According to PET-OMat-S (machine-learned potential), MnPtMgO4 (Imma) has a ΘD (elastic) of 375.3 K. At the DFT-LDA level, the Pt3TeSSe4 (0 1 0) surface (Cm) (5.7 Å film) shows a vacuum work function of 5.61 eV. At the DFT (PBEsol) level, a Sn_Sb center in CuSrSb (P63/mmc) (1 in 8) (remark: doubtful) shows a substitution energy E_sub of 0.77 eV. At the DFT (PBE) level, AlGa2PAs2 (Imm2) shows an average volume per atom of 22.7 Å³ per atom. At the DFT (PBE) level, Ga2Mn3V3N2 (P-4m2) shows a lattice parameter a of 3.877 Å and a c-axis length of 7.727 Å. At the r2SCAN meta-GGA level, the Ga2InP3 (10-10) surface (P63mc) (3.4 Å film) shows a surface energy per unit area of 0.54 J m⁻². According to HSE06 hybrid DFT, a Ga_Sc center in ScGeBiTe4 (R3m) (1 in 4) has a theoretical width of the largest electronic gap close to EF of 0.656 eV and a theoretical gap between the highest occupied and lowest unoccupied levels of 0.656 eV. At the DFT (PBE) level, Ag2PdP2O7 (C2/c) shows a lattice parameter a of 16.53 Å, a lattice parameter b of 5.686 Å, a c-axis length of 8.633 Å and a conventional unit cell angle β of 120.9 °. When Ag2PdP2O7 (C2/c) is measured, a = 15.739, b = 5.718, c = 8.187 Å (single crystal, 293 K, single-crystal X-ray diffraction, on the paper's own axes).